First-principles data

According to DFT-HSE06, BeO2Zn (P3m1) has a calculated minimum direct band gap of 3.889 eV. At the PET-OMat-S+D3(BJ) (machine-learned potential) level, neutral antisite S on the Se sublattice (site 1 of 2) in SSeW (C2/m) (relative to the pure elements, supercell of 24 atoms) shows a defect formation enthalpy ΔH_f of -0.56 eV. At the r2SCAN+D3(BJ) level, neutral interstitial Ge in chalcopyrite As2GeZn (relative to the pure elements, supercell of 32 atoms) (remark: doubtful: it includes the strain energy of another functional's geometry) shows a defect formation enthalpy ΔH_f of 3.00 eV. According to DFT-PBEsol, a neutral Si vacancy (site 1 of 13) in GeSi13 (R3m) (42-atom cell) (remark: doubtful) has a calculated energy gap between occupied and unoccupied states of 0.000 eV. According to DFT-PBEsol, the (11-20) surface of SrCd2PSb (P3m1) (9.0 Å film) has a mean NN distance of 2.743 Å, a separation of the film's two opposite outermost atomic planes of 7.644 Å and a shortest interatomic distance d_min of 2.593 Å. According to DFT-PBE, the (11-20) GaInP2 surface (P3m1) (t_film = 6.1 Å) has a mean NN distance of 2.408 Å, a separation of the film's two opposite outermost atomic planes of 4.595 Å and a shortest interatomic distance d_min of 2.327 Å. At the DFT-PBE level, the (11-20) AgGdS2 surface (R3m) (t_film = 4.4 Å) shows a magnetic moment per atom of 1.75 μB per atom. According to DFT-PBEsol, CoFe4 (R-3m) (remark: doubtful) has a density of electronic states g(E) within roughly 0.2 eV on either side of the Fermi level of 1.655 states/eV per atom. According to DFT-PBE, CCaFKO3 (P-6m2) has a heat of formation of -2.46 eV/atom. At the WC level, the (111) AuCu3-type Sn3Y surface (Pm-3m) (t_film = 13.4 Å) (remark: doubtful: it includes the strain energy of another functional's geometry) shows a surface energy per unit area of 0.56 J m⁻². At the LAK level, In incorporated on the Ag sublattice in B11 AgTi (doped with 12.5% indium) shows a density of electronic states g(E) within roughly 0.4 eV on either side of the Fermi level of 0.512 states/eV per atom. At the DFT-PBE level, the (11-20) CdPb3Te4 surface (R-3m) (t_film = 11.2 Å) (remark: doubtful: it includes the strain energy of another functional's geometry) shows a surface energy per unit area of 0.28 J m⁻². According to vdW-DF2, the (11-20) CGeSeZn surface (R3m) (t_film = 7.1 Å) (remark: doubtful: it includes the strain energy of another functional's geometry) has a surface energy per unit area of 0.48 J m⁻². According to DFT-PBE, a (100) film of HfO2 (about 10 Å thick, with S for the outermost O) has a mean NN distance of 2.101 Å, a thickness t measured between outermost atomic centres of 10.31 Å and a distance from a substituted site to the nearest host atom in the film of 2.413 Å. According to DFT-PBE, Bi incorporated on the Si sublattice (site 2 of 4) in Pt3RuSi4Zr4 (Pm) (1/8 substitution) has a lattice parameter a of 6.689 Å, a lattice constant b of 3.983 Å, a lattice constant c of 7.686 Å, a mean dopant-site bond length (CN = 9) of 2.864 Å and a volumetric strain based on volume per atom of 3.741 %. At the DFT-PBE level, a neutral H interstitial in rutile TiO2 (P42/mnm) (24-atom cell) shows a calculated max. energy gap near E_F of 2.208 eV and a calculated energy gap between occupied and unoccupied states of 0.000 eV. Measurements on undoped TiO2 (rutile, P42/mnm) find a band gap of 3.0 eV (direct). According to MACE-MPA-0 (machine-learned potential), N2NbV (Pmm2) has a shear modulus (VRH average) of 122.0 GPa, a Hill-averaged Young's modulus of 323.2 GPa and a Poisson's ratio (Hill) of 0.324. According to MACE-MPA-0 (machine-learned potential), the (10-11) ilmenite LiNbO3 surface (t_film = 17.3 Å) has a surface energy per unit area of 0.67 J m⁻². According to PBE+D3(BJ), a two-dimensional (2D) nanosheet of MoSSe (P-3m1) (1-layer slab) (remark: doubtful) has an ionization potential of 5.24 eV. At the DFT-r2SCAN level, sulvanite-type Cu3S4Ta shows a mean high-frequency relative permittivity of 5.817, a zero-frequency electronic refractive index (directional average) of 2.412 and an optical anisotropy Δn (n_e − n_o) of 0.000. As measured, Cu3S4Ta (P-43m) has a refractive index of 2.45 (film, at 477 nm, optical interference fringes). According to PET-OMat-S (machine-learned potential), the (11-20) Au2Ba surface (P6/mmm) (t_film = 9.6 Å) has a surface energy per unit area of 0.53 J m⁻². According to DFT (LDA), NbO4Ti (I-4m2) has a density of electronic states g(E) within roughly 0.2 eV on either side of the Fermi level of 0.689 states/eV per atom and a largest atomic spin magnetic moment of 0.001 μ_B. At the PBE+U+D3(BJ) level, Zn4TeS3 (P-43m) shows a mean high-frequency relative permittivity of 6.552. According to PET-MAD-S 1.6 (machine-learned potential), HfS3 (P21/m) (remark: doubtful: it includes the strain energy of another functional's geometry) has a heat of formation of -1.40 eV/atom.